Calculated properties

According to r2SCAN+rVV10, FeCrO3 (Pnma) has a volume of 10.6 Å³ per atom. According to r²SCAN, CaPd3Si2 (Imma) has a theoretical band gap of 0.00 eV. According to HSE06, tetragonal Ag2HgI4 has a theoretical least direct gap of 2.21 eV and a theoretical band gap with spin-orbit coupling of 1.90 eV. Measurements on Ag2HgI4 (I-4) find a band gap of 2.45 eV (nanostructure, diffuse reflectance). At the r2SCAN+U level, CeCu3Co4O12 (Im-3) shows a theoretical band gap of 0.00 eV. According to GGA-PBE, Cs2TiTe3 (Cmcm) has a volume of 44.1 Å³ per atom. At the r2SCAN+U level, VMoCl4F2 (C2/m) shows a theoretical least direct gap of 1.44 eV. According to r2SCAN+rVV10, NaSnCl3 (R3c) has a density of 2.91 g/cm³, an energy above competing phases of 31 meV/atom and a cohesive energy of 3.27 eV/atom. At the r²SCAN level, LaAl2 (P6/mmm) shows a shear modulus of 49 GPa and a Young's modulus of 117 GPa.